Within DD-RSH-CAM, MgZnO2 (#187) (+1% biaxial strain in the (10-10) plane) is found to have a calculated direct gap E_g,dir of 5.341 eV. Measurements on MgZnO2 (alloy, P63mc) find a band gap of 4.5 eV (film).
Within GW (G0W0 from r2SCAN), tetradymite-type Bi2Te2Se (+3% uniaxial strain along [1-100], other dimensions held) is found to have a calculated direct gap E_g,dir of 0.600 eV. Experiment gives unstrained Bi2Te2Se (kawazulite, rhombohedral tetradymite-type, R-3m) a band gap of 0.3 eV (single crystal, 295 K, infrared reflectance with Kramers-Kronig analysis).
Within SCAN0, Mg2ZrO4 (#55) (on the lattice of Mg2TiO4) is found to have a calculated direct gap E_g,dir of 6.501 eV.
Within PBEsol, kesterite copper zinc tin sulfide (-2.4% biaxial strain in the (001) plane) (remark: doubtful: the gap is so narrow that the bands may be crossed or inverted) is found to have a calculated direct gap E_g,dir of 0.140 eV.
wurtzite aluminum nitride (#186) (+0.5% uniaxial strain along [0001]) was studied in DD-r2SCANH, where its calculated direct gap E_g,dir equals 6.669 eV. When unstrained AlN (wurtzite, P63mc) is measured, the band gap is 6.02 eV (298 K).
Y2GeO5 (Cmc21) (+1% biaxial strain in the (001) plane) was studied in HSE06, where its calculated direct gap E_g,dir equals 3.977 eV.
InAl5P3Sb3 (#156) was studied in HSE06, where its calculated direct gap E_g,dir equals 0.304 eV, its direction-averaged hole mass m_h (harmonic mean) equals 0.237 m_e, its Hill-averaged shear modulus G_H equals 37.02 GPa, its Young's modulus (Voigt–Reuss–Hill average) equals 93.46 GPa, its C11 equals 118.5 GPa and its C12 equals 39.18 GPa.
Cu3PSe4 (copper selenophosphate) (#215) (+1% biaxial strain in the (001) plane) was studied in HSE06 (remark: doubtful), where its calculated direct gap E_g,dir equals 0.674 eV. In the lab, unstrained Cu3PSe4 (Pmn21) shows a band gap of 1.4 eV (powder, 295 K, diffuse reflectance).
Within revPBE0, WMoO6 (#160) (at 2 GPa) is found to have a calculated direct gap E_g,dir of 4.316 eV.
Within PBEsol+D3(BJ), Sr2AgAuO4 (#12) (+0.5% biaxial strain in the (100) plane) is found to have a calculated direct gap E_g,dir of 0.868 eV.
tetradymite-type Sb2SeTe2 (R-3m) (+6.75% shear strain between [1-100] and [0001]) was studied in GW (G0W0 from HSE06), where its calculated direct gap E_g,dir equals 0.354 eV. In the lab, unstrained Sb2SeTe2 (R-3m) shows a band gap of 0.34 eV (296 K, optical transmission).
GaAlB2N4 (#38) (-2.25% biaxial strain in the (001) plane, other dimensions held) was studied in optB86b-vdW, where its calculated direct gap E_g,dir equals 3.381 eV.
Mg2SnGeN4 (#31) was studied in SCAN+rVV10, where its calculated direct gap E_g,dir equals 1.868 eV.
Within HSE06, ramsdellite-type titania (at 20 GPa) is found to have a calculated direct gap E_g,dir of 3.887 eV. In experiments on TiO2 (anatase, I41/amd) at ambient pressure, the smallest direct gap is 3.98 eV (experiment quoted from earlier work).
PbHg2S3 (#9) was studied in PBE0 (remark: doubtful: it relaxed to a cell whose proportions differ from the given one's by over 8%), where its calculated direct gap E_g,dir equals 2.745 eV.
Within MGGAC, BeTe (F-43m) is found to have a calculated direct gap E_g,dir of 4.628 eV. Measurements on it find a smallest direct gap of 4.1 eV (298 K).